| Compound | Symmetry | Method | Calculated band gap [eV] | experimental value |
|---|---|---|---|---|
| KAuSe | P6̄m2 | r2SCAN+rVV10 | 0.0 | - |
| Cs2ZnSiO4 | Fmm2 | r2SCANh | 4.2 | - |
| Y2BrCl2 | C2/m | HSEsol | 1.2 | - |
| chalcopyrite silver thiogallate | - | DD-r2SCANH with spin-orbit coupling | 2.6 | band gap = 2.64 eV (optical absorption edge) |
| Mn₃Fe₂Se₆ | P31m | DFT (r2SCAN) | 0.7 | - |
| Ca3VN3 | Cmcm | DFT (r2SCAN) | 1.1 | - |
| LuAgMg₃S₅ | Cm | HSEsol | 2.8 | - |
| Al2SiO2N2 | P21/m | hybrid DFT (HSE06) | 5.0 | Al2SiO2N2 (beta-sialon, P63/m): band gap = 5.0 eV (ceramic) |
| SrHfF₆ | R3̄m | DD-r2SCANH with spin-orbit coupling | 12.3 | - |
| ZrFe3CoP2 | Pmn21 | DFT (r2SCAN) | 0.0 | - |
| RbTaB2O6 | Pmn21 | DFT (PBE) | 3.5 | - |
| BeZr₂O₂N₂ | P2₁2₁2 | DFT (r2SCAN) | 3.1 | - |
| tungsten trifluoride (WF₃) | R3̄c | DFT (r2SCAN) | 2.4 | - |
| ordered inverse spinel zinc orthotitanate | - | DD-r2SCANH with spin-orbit coupling | 4.8 | Zn2TiO4 (cubic inverse spinel, Fd-3m): optical gap = 3.56 eV (direct Tauc plot, phase assigned within multiphase powder, diffuse reflectance Tauc plot) |
| HfZrSe2S2 | P3m1 | GW (G0W0 from r2SCAN) | 1.6 | - |
| K₃Fe₄Cl₁₂ | Pm | r2SCAN+U+rVV10 | 0.0 | - |